DFT results

SevenNet-l3i5 (machine-learned potential) predicts that tetragonal Fe5Co4Pt2Ni3 intermetallic (P4mm) (-3% uniaxial strain along [001]) (remark: doubtful: it relaxed to a cell whose proportions differ from the given one's by over 8%) has a mean atomic volume of 12 Å3/atom. rev-vdW-DF2 gives cubic rubidium palladium fluoride Rb2PdF6 (Fm-3m) (-3% biaxial strain in the (001) plane) a mean atomic volume of 17 Å3/atom. In experiments on unstrained Rb2PdF6 (Fm-3m), the volume is 17.48 Å³/atom (diffraction). GGA-PBEsol predicts that orthorhombic PtPdZn2 intermetallic (Pmmm) (-2% biaxial strain in the (001) plane) has a mean atomic volume of 14 Å3/atom. SevenNet-0+D3(BJ) (machine-learned potential) gives monoclinic Y2GeSiO7 (Cm) a mean atomic volume of 14 Å3/atom.